Computed values

ilmenite-type SnZnO3 (R-3), +0.75% shear, axes [11-20] and [0001] by HSE06 → calculated minimum direct energy gap 3.366 eV, median optical transition energy 10.54 eV [experiment: unstrained SnZnO3 (R-3): band gap = 3.7 eV (powder, optical absorption)]
L12 Ni3Ge (Pm-3m) by RPA@PBEsol (remark: doubtful: it includes the strain energy of another functional's geometry) → ΔE_f -0.27 eV atom⁻¹ [experiment: formation enthalpy = -117 kJ/mol]
tetragonal FeInO4 (iron indium oxide) (I41md) by r2SCAN → largest atomic spin magnetic moment 2.357 μB
Ca2CrO3Cl (P4/nmm) by LDA → atomic volume 13.2 A^3/atom
trigonal Sr2MgSe3 (strontium magnesium selenide) (P-3m1) by r2SCAN → incompressibility 51 GPa
CaSc2FeSe6 (R-3) by AM05+U+SOC → calculated energy gap 0.00 eV
B11 TiAu (P4/nmm), -1.6% uniaxial strain along [001] by vdW-DF → N(E) within ~0.2 eV of E_F 0.553 states/eV per atom, Fermi-surface average of v_F 3.853 10⁵ m/s
orthorhombic SnSi2O6 (C222), ordered, space group C222, 67% unlike pairs by r2SCAN → atomic volume 16.2 A^3/atom